Compound; Space group; Case; expt.; Functional; Result
RbNa2AlH6; R3m; -; -; r²SCAN; heat of formation -0.27 eV atom⁻¹
CsCuCd3Te4; Cm; -; -; r2SCAN+rVV10; heat of formation -0.56 eV atom⁻¹
KSbO₂; C2/c; -; -; HSE; net magnetic moment μ 0.00 Bohr magnetons per atom
wurtzite indium(III) antimonide; P6₃mc; -; "InSb (F-43m): band gap 0.16 eV, density 5.789 g/cm³ (single crystal, 293 K); InSb (ZnS type, F-43m): band gap 0.17 eV (298 K)"; HSE06+D3; "theoretical direct gap Eg^dir 0.62 eV; theoretical E_gap with SO coupling 0.36 eV; density 5.88 g/cm3; energy above the convex hull of competing phases 11 meV per atom"
Li2MgGe3; P2/m; -; -; r²SCAN; heat of formation -0.17 eV atom⁻¹
KYO2; R-3m; temperature: 300, grain: 20; -; Boltzmann equation in r2SCAN; "r2SCAN BTE lattice thermal conductivity at 300 K, averaged over x, y and z 8.85 W m-1 K-1; minimum principal component of κph(300 K) from the BTE at the r²SCAN level 4.64 W m-1 K-1; max/min LTC anisotropy at 300 K (DFT-r2SCAN + BTE) 2.36; ⟨Γ/ω⟩ (phonon BTE, r2SCAN, 300 K) 1.8 %; wave-like tunneling fraction of the lattice thermal conductivity at 300 K from the Boltzmann transport equation with r2SCAN 2 %; r2SCAN lattice thermal conductivity at 300 K for a grain size of 20 nm 4.4 W m-1 K-1"
Ta₂TcRu; Fm3̄m; -; -; r²SCAN; theoretical VBM–CBM gap 0.00 eV
InTaSe2; P-6m2; -; -; r2SCAN+rVV10, for the best-conducting or the mean polarisation; lowest plasmon energy for the electric field along the most conductive direction or averaged over directions 8.78 eV
AgBiF4; R-3m; -; -; HSE; theoretical VBM–CBM gap 4.34 eV
PbSnSe₂; Pmn2₁; -; -; HSE; theoretical VBM–CBM gap 1.16 eV
In₃TaSe₂; P6̄m2; -; -; r2SCAN+rVV10; "plasma energy (minimum over polarisation directions) 1.09 eV; solar absorptance of a flat surface 29 %; plasmonic figure of merit −ε′/ε″ at 633 nm 0.22; 633 nm reflectivity 73 %; luminous transmittance in daylight (10 nm film) 26 %; 633 nm reflectivity contrast between light polarizations 25 points"
LiRh₂Sb; F4̄3m; -; -; r²SCAN; "density 9.25 g/cm3; energy above the convex hull of competing phases 340 meV per atom; cohesive energy (E_coh) 4.01 eV atom⁻¹; density of states at the Fermi level 0.78 per eV per atom"
CsInMo2O8; R-3; -; -; r²SCAN; heat of formation -2.14 eV atom⁻¹
rhodium(III) oxide hydroxide; Pmn2₁; -; -; an optimally tuned hybrid with spin-orbit coupling; theoretical VBM–CBM gap 2.28 eV
Ca₅Ga₃; I4/mcm; -; -; PBEsol, quasi-harmonic to first order; "average linear thermal expansion coefficient at 300 K (PBEsol) 18.7 ppm/K; average Grüneisen parameter at 300 K (PBEsol) 1.24; PBEsol temperature derivative of pressure at constant volume at 300 K 1.80 MPa/K"
Tl2HgSiTe4; I-42m; -; density 7.687 g/cm³ (tetragonal, X-ray density); r2SCAN+rVV10; "density 7.58 g/cm3; energy above the convex hull of competing phases -19 meV per atom; cohesive energy (E_coh) 2.79 eV atom⁻¹"